With WC, we obtain for titanium niobium nitride (TiNbN₂) (P4/mmm) a density of states within about 0.2 eV of the Fermi level of 0.464 states/eV per atom.
Calculations on MoNbSe4 (P-6m2) (at 2 GPa) with DFT (PBEsol) yield a density of states within about 0.2 eV of the Fermi level of 0.445 states/eV per atom.
Calculations on simple cubic Sn with r2SCAN+D3(BJ) (remark: doubtful) yield a density of states within about 0.2 eV of the Fermi level of 0.536 states/eV per atom.
Experimentally, ZrN (Fm-3m) has a shear modulus of 153 GPa (rock salt, average shear modulus), a Young's modulus of 510 GPa (fcc), a C11 of 471 GPa (295 K, neutron scattering) and a C12 of 88 GPa (295 K, neutron scattering). With optB88-vdW, we obtain for rock-salt ZrN a density of states within about 0.2 eV of the Fermi level of 0.339 states/eV per atom, a mean Fermi velocity of 10.09 10⁵ m/s, a shear modulus (Hill average) of 146.7 GPa, a Young's modulus (Hill average) of 369.0 GPa, an elastic constant C11 of 534.2 GPa and an elastic constant C12 of 113.2 GPa.